Calculated properties

| compound | symmetry | system | method | remark | computed bandgap energy [eV] | lab value |
|---|---|---|---|---|---|---|
| NbPt3 | P4/mmm, no. 123 | - | DFT-HSE06 | - | 0.0 | - |
| Cu2GaBS4 | I-4 | +4.5% uniaxial strain along [100] | DFT-HSE06 | - | 3.0 | - |
| ordered GaP0.5As0.5 | C2/m, no. 12 | - | DFT-HSE06 | - | 1.1 | GaP0.5As0.5 (alloy, F-43m): band gap = 2.0 eV (300 K) |
| NiTe | R-3m | +2% uniaxial strain along [1-100], other dimensions held | HSE12s+SOC | - | 0.0 | - |
| Ba2TiMnO6 | Fm-3m, no. 225 | - | PBEsol+DMFT | not the ground state | 2.3 | - |
| BiSb3S4Te2 | Cm, no. 8 | uniaxially strained by -1% along [010] | HSE06+D3(BJ) | - | 0.9 | - |
| CdGaAlSSe3 | P1 | -1% biaxial strain in the (001) plane | DFT-HSE06 | - | 3.0 | - |
| Cu2ZnPbS2Se2 | Fmm2, no. 42 | at the lattice parameters of Cu2ZnGeS2Se2 | AM05 | - | 0.0 | - |
| ScBiSb2Se2Te4 | Pm, no. 6 | +1% (010) biaxial strain | HSE06+D3(BJ) | - | 1.0 | - |
| CuVO3 | Cm, no. 8 | - | B3PW91 | - | 2.3 | - |
| GaSnSbTe4 | R3m | - | DFT-HSE06 | - | 0.0 | - |
| NbW2Pt3 | P4/mmm, no. 123 | - | DFT-HSE06 | - | 0.0 | - |
| YNi2SiP | I4mm, no. 107 | - | r2SCAN+rVV10 | - | 0.0 | - |
| TaNi3 | Pm-3n, no. 223 | - | DFT-HSE06 | - | 0.0 | - |
| orthorhombic Sb2Se3 | Pnma, no. 62 | +2% strain along the [001] axis, no transverse cell relaxation | HSE06+D3 | - | 1.5 | unstrained Sb2Se3 (orthorhombic, Pnma): band gap = 1.2 eV |
| Mo2TaW2N5 | P3m1, no. 156 | - | DFT-HSE06 | - | 0.0 | - |